Ti2Mo2Ru in I4/mmm
functional: RPA@r2SCAN
heat of formation: -0.39 eV atom⁻¹

ordered Mg0.5Hg0.5S in R-3m
functional: r2SCAN+D3(BJ)
remark: doubtful
CBM effective mass: 0.41 m₀

Hf2Si in I4/mcm, +2% uniaxial strain along [110]
functional: HSE06 hybrid DFT
lowest zone-center optical phonon frequency (negative if imaginary): 101.1 cm-1

AlVO4 in F-43m
functional: BLYP+U
calculated minimum direct band gap: 3.414 eV

NaAlPH in P63mc
functional: DFT (PBEsol)
atomic volume: 17.2 Å^3/atom

zircon-type LuVO4 in I41/amd, +1.6% biaxial strain in the (001) plane
functional: DFT (PBEsol)
remark: without LO-TO splitting
highest optical phonon frequency at Γ: 888 cm-1
lab value: unstrained LuVO4 (I41/amd): highest zone-centre phonon = 901 cm⁻¹ (Raman)

ZrTa3Nb4 in P4/mmm
functional: DFT (PBEsol)
electrical resistivity at 300 K: 30.3 uOhm cm

Ba4SbICl4 in Cm, +1% [010] uniaxial strain
functional: HSE06 hybrid DFT
calculated minimum direct band gap: 2.363 eV

Mn3PtP in P-4m2
functional: rev-vdW-DF2
D(E) averaged from about 0.4 eV below to about 0.4 eV above EF: 0.838 states/eV per atom
largest on-site spin moment: 2.908 μB

ordered Al0.5In0.5N in P-4m2
functional: r2SCAN meta-GGA
orientation-averaged phonon thermal conductivity at room temperature: 112.5 W/m·K
300 K lattice thermal conductivity (LTC) transverse to the c axis: 126.5 W/m·K
κL,c(300 K): 84.53 W/m·K
κl,avg (300 K, no isotope scattering): 113.8 W/m·K

Ag5Sn in C2, -3% isotropic strain within the (100) plane
functional: HSE06 hybrid DFT
calculated energy band gap: 0.00 eV

ordered Ba2Mg0.5Cd0.5 in P4/mmm
functional: HSE06 hybrid DFT
elastic modulus C33: 20.11 GPa
elastic modulus C44: 8.81 GPa
ν_VRH: 0.210
longitudinal sound velocity vl (polycrystalline): 2.582 km s⁻¹
speed of sound (shear waves, polycrystal): 1.565 km s⁻¹
elastic Debye temperature θD: 140.2 K

Sn6SiGe5 in Cm
functional: r2SCAN meta-GGA
density ρ: 5.375 g cm⁻³
avg. NN distance rNN: 2.538 angstrom
cell parameter a: 7.495 angstrom
b-axis lattice constant: 12.89 angstrom
lattice constant c: 7.498 angstrom
β (conventional cell): 109.7 degrees

ZnTe in F-43m, +3% shear deformation between [110] and [001]
functional: DFT (PBEsol)
remark: without LO-TO splitting
highest optical phonon frequency at Γ: 184 cm-1
lab value: unstrained ZnTe (zinc blende, F-43m): highest zone-centre phonon = 177 cm⁻¹ (single crystal, 300 K, off-resonance Raman)

Hf2Ni2Sn in Cmmm
functional: PET-OMat-S (machine-learned potential)
lowest zone-center optical phonon frequency (negative if imaginary): 89.16 cm-1

PdNiGeSi in Pmc21
functional: OFR2
heat of formation: -0.41 eV atom⁻¹